First-principles data

Task: estimate the r2SCAN0 result for C₁₄H₁₀Br₄FeS₉ (space group P1̄) (under an applied pressure of 2 GPa).
Answer: magnetic moment 0.13 μB per atom

Task: estimate the BLYP result for ilmenite-type CuVO3 (space group R-3) (+1.5% uniaxial strain along [0001]).
Answer: strain energy E_s -0.235 meV per atom and σ_uniaxial (tensile > 0) 1.847 GPa

Q: What does HSE06 give for CsAlTe₂ (space group C2/c)?
A: The B_0 is 10 GPa.

Task: estimate the r2SCAN result for W₂Ta₃Ni (space group P4/mmm).
Answer: heat of formation 0.11 eV/atom

Experiment gives ScOBr (Pmmn) a volume of 20.36 Å³/atom (293 K, diffraction).
Task: estimate the r2SCAN+D3(BJ) result for ScOBr (scandium oxide bromide) (space group Pmmn).
Answer: cell volume per atom 20.2 Å³/atom

Q: What does LAK give for MgBi₂O₄ (space group C2/m) (under an applied pressure of 3 GPa)?
A: The calculated bandgap is 2.25 eV.

Task: estimate the rVV10 result for MnBr₂ (manganese dibromide) (space group C2/m).
Answer: magnetic moment 0.00 μB per atom

Task: estimate the MN12-L result for TiPt2Al5 (space group I4/mmm) (+2.4% uniaxial strain along [100], other dimensions held).
Answer: density of states within about 0.2 eV of the Fermi energy 0.282 states/eV per atom

Q: What does PBEsol give for Mn3Fe2Co2 (space group Fmmm) (at 6 GPa)?
A: The cell volume per atom is 10.4 Å³/atom.

Task: estimate the PBEsol result for CuSbF₆ (cuprous hexafluoroantimonate) (space group R3̄).
Answer: magnetic moment 0.01 μB per atom

Q: What does PBEsol give for MnIrBi₃ (space group Cmmm)?
A: The density of states within about 0.2 eV of the Fermi energy is 0.482 states/eV per atom, the spin polarisation of the electronic states near the Fermi level is -5.06 % and the maximum local spin moment is 3.731 μ_B.

Task: estimate the PET-MAD-S 1.6+D3(BJ) (machine-learned potential) result for C₁₂H₁₂N₂Se₂ (space group P1̄).
Answer: cell volume per atom 10.7 Å³/atom

Task: estimate the PBEsol result for CaHgZnSi₂ (space group I4̄m2) (remark: without LO-TO splitting).
Answer: top zone-centre optical mode 464 cm^-1

Q: What does PBEsol give for Cd₅BeSe₄Te₂ (space group P3m1)?
A: The density is 5.587 g cm⁻³, the average distance from each atom to its closest neighbor is 2.578 Å, the unit-cell edge length a is 4.287 Å, the unit cell dimension c is 21.33 Å and the mean bond length between the Be site and its 4 nearest neighbours is 2.455 Å.

Q: What does PBEsol give for In3Al2P5 (space group C2/m) (+1.2% biaxial strain in the (001) plane)?
A: The cell volume per atom is 18.8 Å³/atom.

Q: What does MACE-MPA-0 (machine-learned potential) give for Sc₅Pt₄Zn (space group P4/mmm)?
A: The B_0 is 116 GPa.